Calculated properties

In the lab, unstrained Ca (Fm-3m) shows a band gap of 0 eV (a metal, no gap).
Q: What does GGA-PBE give for α-calcium (+2% biaxial strain parallel to (111))?
A: The calculated bandgap energy is 0.00 eV.

In the lab, unstrained NaF (Fm-3m) shows a band gap of 11.5 eV (approximate).
Q: What does HSE06@PBE give for rock salt sodium fluoride (space group Fm-3m) (+1% biaxial strain parallel to (001))?
A: The calculated bandgap energy is 8.34 eV.